Na2ZnSiO4 (Pc); r2SCAN; computed least direct gap 4.07 eV
Ti6SnBSb (#174), spin-paired calculation; r2SCAN; bulk modulus 130 GPa
BaAl2 (#227); the RPA on formation and cohesion (on PBEsol's orbitals); cohesive energy by the RPA 3.01 eV per atom; formation energy by the RPA -0.29 eV per atom
Rb6(As2O7)(ClO4)2 (#166); r2SCAN+rVV10; density 3.39 g/cm³; energy above competing phases 97 meV/atom; cohesive energy 3.51 eV/atom
ScInF6 (R-3); r2SCAN0; computed least direct gap 9.81 eV; density 3.55 g/cm³; energy above competing phases 1 meV/atom
CsAgCl2 (#122); r2SCAN; net moment 0.0 μB/atom
KNbSe2 (#194), gap: HSE06, wavelength: 589, thickness: 500; r2SCAN+rVV10 with independent particles and HSE06's gap; electronic permittivity by independent particles 10.91
indium bismuthide (InBi) (#129), spin-paired calculation; r2SCAN; energy of formation 0.0 eV/atom
LiMnVF6 (#102); PBE; volume 12 Å³/atom; vs observed: volume 11.72 Å³/atom (293 K, diffraction)
yttrium fluoride (YF3) (#63); HSE06; computed band gap 9.9 eV
Y2FeGa6 (#225), transition: Curie; PBE linear response, Monte Carlo; Curie temperature by linear response 173 K
BeCr2O7 (#80); r2SCAN+U; energy of formation -1.8 eV/atom
AlSeI (#29); HSE06+D3; volume 31 Å³/atom
half-Heusler TaFeSb (F-43m); r2SCAN; density 11.52 g/cm³; energy above competing phases -55 meV/atom; cohesive energy 5.24 eV/atom
chromium antimonate (CrSbO4) (#113); r2SCAN+U; net moment 0.0 μB/atom
NbTc2Al (#225); r2SCAN; density 8.73 g/cm³; cohesive energy 6.05 eV/atom; states at Fermi level 0.895 per eV per atom
YCoSn (#189); PBE; volume 20 Å³/atom
LaIr5 (#191); PBE; density 16.82 g/cm³; energy above competing phases 84 meV/atom; cohesive energy 7.09 eV/atom; states at Fermi level 1.35 per eV per atom
LuOBr (P213); HSEsol; volume 18 Å³/atom; vs observed: LuOBr (P4/nmm): volume 19.73 Å³/atom (293 K, diffraction)
MgTi4MnBi2 (I4/mcm); r2SCAN; density 7.42 g/cm³; energy above competing phases 143 meV/atom; cohesive energy 3.65 eV/atom; states at Fermi level 0.96 per eV per atom
RbTiSe2 (C2/c); r2SCAN; density 3.66 g/cm³; cohesive energy 4.06 eV/atom
magnesium heptaboride (MgB7) (#74); diffusion Monte Carlo on cohesion (with LDA's fixed nodes); cohesive energy by diffusion Monte Carlo 5.59 eV per atom
LiRh2Ga (#225); PBE; computed band gap 0.0 eV
KTlO2 (#166); PBE; volume 16 Å³/atom
Ba(OH)2·H2O (#6); PBEsol; volume 10 Å³/atom
RbRhSnBr6 (#146); vdW-DF-cx; net moment 0.0 μB/atom
TlPbBiF6 (P-6); G0W0@r2SCAN (with r2SCAN's spin-orbit coupling added); computed least direct gap by G0W0 with spin-orbit coupling 5.55 eV; computed excess of the least direct gap over the band gap by G0W0 with spin-orbit coupling 0.00 eV
Na2LiPS4 (P-42m); the Bethe-Salpeter equation (on r2SCAN's bands); binding energy of the lowest singlet exciton by the Bethe-Salpeter equation 2.270 eV; height of the first bright exciton above the lowest singlet 1056 meV; separation of the lowest singlet from the first that isn't dark 1054 meV; total oscillator strength of the first bright exciton 0.28 per nm³; best-polarised oscillator strength of the first bright exciton 0.4 per nm³; height of the lowest singlet exciton above the lowest triplet 426.2 meV
vanadium(II) fluoride (VF2) (#61); a test of r2SCAN+U+rVV10's magnetic order (no splitting calculated); mean altermagnetic splitting in HSE06 0.000 eV
Na3MoO3F3 (#146); r2SCAN; net moment 0.0 μB/atom
CsFeO2 (Ima2); HSE06; computed least direct gap 4.92 eV; density 4.93 g/cm³
γ-manganese dioxide (#12), start: HSE06; spin-polarised G0W0@HSE06; margin from the conduction edge up to the lowest empty d level by G0W0 from HSE06 0.00 eV